With PBE+D3(BJ), we obtain for trigonal ordered In$_{0.75}$Ga$_{0.25}$S (P3m1, #156) a formation energy of -0.62 eV per atom.

Calculations on hexagonal lutetium monoselenide (P6$_{3}$mc, #186) with PET-OMAD-S (machine-learned potential) yield a formation energy of -1.17 eV per atom.

Calculations on rhombohedral MnCoTi$_{2}$O$_{6}$ (R3, #146) with DFT (PBE) (remark: not the ground state; doubtful: it includes the strain energy of another functional's geometry) yield a formation energy of -2.39 eV per atom.

With SevenNet-0 (machine-learned potential), we obtain for trigonal ordered InP$_{0.25}$As$_{0.75}$ (P3m1, #156) a formation energy of -0.22 eV per atom.

Calculations on tetragonal RuCoSi$_{4}$ (P4/mmm, #123) with DFT (PBEsol) yield a formation energy of -0.45 eV per atom.

With PET-OMat-S+D3(BJ) (machine-learned potential), we obtain for monoclinic ordered W$_{0.25}$Mo$_{0.75}$S$_{2}$ (Cm, #8) a formation energy of -1.00 eV per atom.

With DFT (PBEsol), we obtain for CuSe (P42/mmc) a formation energy of 0.06 eV per atom. In the lab, CuSe (P63/mmc) shows a formation enthalpy of -0.205 eV per atom (at 298 K, by calorimetry).

With DFT (PBEsol), we obtain for rhombohedral Co$_{4}$GaGe$_{3}$ (R3, #146) a formation energy of -0.28 eV per atom.

With r2SCAN meta-GGA, we obtain for monoclinic hafnium(IV) silicate (C2/m, #12) (remark: doubtful: it includes the strain energy of another functional's geometry) a formation energy of -3.24 eV per atom. As measured, HfSiO4 (hafnon (zircon structure), I41/amd) has a formation enthalpy of -2050.6 kJ/mol, or -3.5422 eV/atom (298 K, drop solution calorimetry).

Calculations on Ga3As2Sb (I-4m2) with AM05 yield a formation energy of -0.24 eV per atom.

Calculations on hexagonal Ta$_{3}$CrFe$_{3}$Ni$_{9}$ (P$\bar{6}$m2, #187) with DFT (PBE) yield a formation energy of -0.18 eV per atom.

Calculations on TiPtSi (F-43m) with DFT (PBEsol) yield a formation energy of -0.97 eV per atom.

Calculations on Ba2Co2CrF12 (P-1) with PBE+U yield a formation energy of -3.17 eV per atom.

With DFT-LDA, we obtain for B1 baria a formation energy of -2.83 eV per atom. Experimentally, it has a formation enthalpy of -553.5 kJ/mol.

With PBE+U, we obtain for KMgVF6 (Imma) a formation energy of -3.43 eV per atom.

With PET-OMAD-S (machine-learned potential), we obtain for monoclinic Ge$_{2}$In$_{2}$STe$_{4}$ (Cm, #8) a formation energy of -0.17 eV per atom.

Calculations on hexagonal Sr$_{3}$RuMn$_{2}$O$_{9}$ (P6$_{3}$/mmc, #194) with PBE+U yield a formation energy of -2.39 eV per atom.

Calculations on trigonal ordered Ga$_{0.75}$Al$_{0.25}$Sb (P3m1, #156) with PBE+D3(BJ) yield a formation energy of -0.08 eV per atom.

Calculations on orthorhombic FePtNi$_{2}$ (Pmmm, #47) with WC (remark: doubtful: it includes the strain energy of another functional's geometry) yield a formation energy of -0.08 eV per atom.

Calculations on monoclinic lithium indium double tungstate (P2, #3) with WC (remark: doubtful: it includes the strain energy of another functional's geometry) yield a formation energy of -2.12 eV per atom.

With WC, we obtain for tetragonal BeS$_{3}$ (P$\bar{4}$2$_{1}$m, #113) (remark: doubtful: it relaxed to a cell whose proportions differ from the given one's by over 8%) a formation energy of -0.14 eV per atom.

Calculations on hexagonal Zr$_{2}$CTe (P6$_{3}$/mmc, #194) with r2SCAN meta-GGA yield a formation energy of -1.09 eV per atom.

Calculations on 4H-ZnS (P63mc) with DFT (PBE) yield a formation energy of -0.85 eV per atom. Measurements on ZnS (phase not stated) find a formation enthalpy of -48.5 kcal/mol (298 K).

Calculations on trigonal ordered In$_{0.25}$Ga$_{0.75}$Se$_{0.5}$S$_{0.5}$ (P3m1, #156) with DFT-LDA yield a formation energy of -0.65 eV per atom.